Simulation summary

When Y3AsTe3 [P21/m] is calculated with r²SCAN+rVV10, the net magnetic moment is 0.00 μB/atom. When a BaAg2In2(012) slab [Pnma] is calculated with r²SCAN, the surface energy is 0.73 J/m2. When ScPt2Pb [Fm-3m] is calculated with r²SCAN, the net magnetic moment is 0.00 μB/atom. When YPd6Si4 [P-6m2] is calculated with r²SCAN, the bulk modulus is 172 GPa. We ran r²SCAN+rVV10 on SiTe [Cmc2_1] and found that its formation energy is -0.02 eV/atom. We ran r²SCAN+rVV10 on a TiGe(110) slab [Pnma] and found that its surface energy is 1.66 J/m2. We ran the study of adsorption in BEEF-vdW (on RPBE's structures) on a Ti4C3N(01-18) slab [R-3m] and found that its spread of the adsorption energy of O over BEEF-vdW's ensemble is 0.14 eV. We ran r²SCAN+D4 on Cd2TeBr3 [P2_1/c] and found that its net magnetic moment is 0.00 μB/atom. We ran DD-RSH-CAM with spin-orbit coupling on CdZn4O5 [I-4m2] and found that its theoretical excess of the least direct gap over the band gap by DD-RSH-CAM is 0.00 eV. We ran GGA-PBEsol on Hg4CdSe5 [I-4m2] and found that its density is 7.58 g/cm³, its energy above competing phases is 2 meV/atom and its states at Fermi level is 0.01 per eV per atom. When Hf7N8 [P-1] is calculated with r²SCAN+rVV10, the elongation of the equilibrium shape is 1.02, the flatness of the equilibrium shape is 1.04, the share of the equilibrium shape on its main form of face is 29 %, the mean surface energy of the equilibrium shape is 1.93 J/m², the formation energy of a 5 nm particle is -1.778 eV per atom and the sphericity of the equilibrium shape is 0.84. When Cu2MoO4(SeO3) (P21/c) is measured, the volume is 13.56 Å³/atom (293 K, diffraction). When Cu2MoO4(SeO3) [P2_1/c] is calculated with r²SCAN+U+rVV10, the volume is 13.3 Å³/atom.